Calculated properties

crystal	symmetry	system	theory	remark	result	expt.
PSnSr	No. 129	(100) surface, 4.3-Å-thick slab	PBEsol	-	surface energy 0.73 J/m2	-
Si4Sn3Ge	P-43m	neutral Sn interstitial, 32-atom cell, from the pure elements	PBEsol	-	formation energy 2.89 eV	-
Al2Ge2O7	C2/c	(001) surface, 13.7 Å film	PBEsol	-	mean distance to the nearest neighbour 1.749 Å; distance between the film's outermost nuclei 12.12 Å; shortest distance between two atoms 1.710 Å	-
MnP-type PdSi	Pnma	(100) surface, 11.1 Å film	PBEsol	-	work function 4.88 eV	-
ordered Sn₀.₂₅Si₀.₇₅	No. 115	As incorporated on the Sn sublattice (As_Sn), substitution level 1/8	r2SCAN	-	lattice constant a 4.002 Å; lattice constant c 5.740 Å; mean distance from the doped site to its 4 nearest neighbours 2.447 Å; change in volume per atom -1.722 %	-
CZr	No. 194	-	PET-OMat-S (machine-learned potential)	-	volume 15.4 Å³/atom	CZr (Fm-3m): volume = 12.98 Å³/atom (298 K, diffraction)
BiSb₅Te₉	No. 8	-	PET-MAD-S 1.6+D3(BJ) (machine-learned potential)	-	volume 33.3 Å³/atom	-
ordered Sc₀.₆Al₀.₄N	No. 71	(010) surface, 8.9-Å-thick slab	PBEsol	doubtful: it includes the strain energy of another functional's geometry	surface energy 1.20 J/m2	-
ordered WSe₀.₂₅Te₁.₇₅	No. 8	neutral W vacancy (V_W) (site 2 of 4), 24-atom cell, chemical potentials of the pure elements	r²SCAN+rVV10	-	formation energy 2.56 eV	-
HfN₄O₂Ti₂Zr	No. 1	-	PBE	doubtful	hole mass (harmonic mean over directions) 1.668 m_e	-
C₅HfTa₂V₂	No. 71	(010) surface, 8.8-Å-thick slab	PBE	-	density of states within about 0.2 eV of the Fermi level 0.366 states/eV per atom	-
Ni₂S₂Tl	No. 139	(100) surface, 3.7-Å-thick slab	r2SCAN	-	work function 4.71 eV	-